Simulation summary

1. GdAsSe [P4/nmm]: r²SCAN maximum local moment m_max 7.01 μ_B, μ_0M_s 0.00 T, magnitude of the spin polarization at the Fermi level 0.0 %, energy advantage of parallel spin alignment over the best alternative arrangement -4 meV per magnetic atom
2. TaIBr4 [C2/m]: HSE06 computed minimum vertical gap between the valence and conduction bands 2.48 eV
3. Ni2Ga [P6_3/mmc], nonmagnetic calculation: r²SCAN incompressibility 188 GPa
4. La2ZrO5 [P21/m]: GGA-PBE theoretical density 5.61 g/cm3, energy relative to competing phases 15 meV per atom, cohesive energy (E_coh) 7.24 eV atom⁻¹
5. TlAgTe [P-62m]: GGA-PBE E_f -0.15 eV atom⁻¹; vs lab value: TlAgTe (Pnma): formation enthalpy -62.8 kJ/mol (298 K, EMF)
6. Fe5NiAs6 [Cm]: r²SCAN maximum local moment m_max 2.67 μ_B, μ_0M_s 0.18 T, magnitude of the spin polarization at the Fermi level 15 %, energy advantage of parallel spin alignment over the best alternative arrangement -77.5 meV per magnetic atom
7. Cs3TlTeS [P-1]: optB86b-vdW E_f -0.95 eV atom⁻¹
8. CuBr-IV [P4/nmm]: r2SCAN+rVV10 energy of exfoliation 16.8 meV/Å^2
9. PbSnS2 [P21/m]: r²SCAN shear modulus G 16 GPa, elastic modulus 40 GPa
10. TaMo2B2 [P4/mbm]: GGA-PBE V/N 11.8 Å³ per atom
11. anti-PbO-type cobalt(II) selenide: r²SCAN net spin moment 0.00 μB/atom
12. rhombohedral sodium niobate [R3c]: r2SCANh V/N 11.9 Å³ per atom; vs lab value: volume 11.93 Å³/atom (84 K, diffraction)
13. glaserite-type tripotassium sodium diselenate: HSE06 net spin moment 0.00 μB/atom
14. Hf3Ta4C6Cl2 [P-3m1]: r2SCAN+rVV10 V/N 13.2 Å³ per atom
15. K3BaIrO5 [P1]: r²SCAN E_f -1.56 eV atom⁻¹
16. Ta4Ir7Si6 [Im-3m]: GGA-PBE theoretical density 14.58 g/cm3, cohesive energy (E_coh) 7.05 eV atom⁻¹, density of states at the Fermi level 1.13 per eV per atom
17. Zr3Se4S2 [C2/m]: r²SCAN theoretical density 4.62 g/cm3, energy relative to competing phases 1 meV per atom, cohesive energy (E_coh) 5.32 eV atom⁻¹
18. HfPd [Cmcm]: GGA-PBE theoretical density 12.55 g/cm3, energy relative to competing phases 0 meV per atom, cohesive energy (E_coh) 5.73 eV atom⁻¹, density of states at the Fermi level 0.70 per eV per atom
19. cubic cadmium peroxide: r2SCAN+rVV10 V/N 12.3 Å³ per atom
20. RbLu2AsS2 [P-3m1]: r²SCAN net spin moment 0.00 μB/atom
21. Cs2LaBiS4 [R-3m]: HSE06 computed minimum vertical gap between the valence and conduction bands 2.40 eV
22. BaCuFeS3 [Ama2]: r²SCAN theoretical density 4.40 g/cm3, energy relative to competing phases 11 meV per atom, cohesive energy (E_coh) 4.40 eV atom⁻¹
23. La6MgIn [Fm-3m]: r²SCAN net spin moment 0.00 μB/atom
24. Li2Ba [I4_1/amd]: r²SCAN E_f 0.06 eV atom⁻¹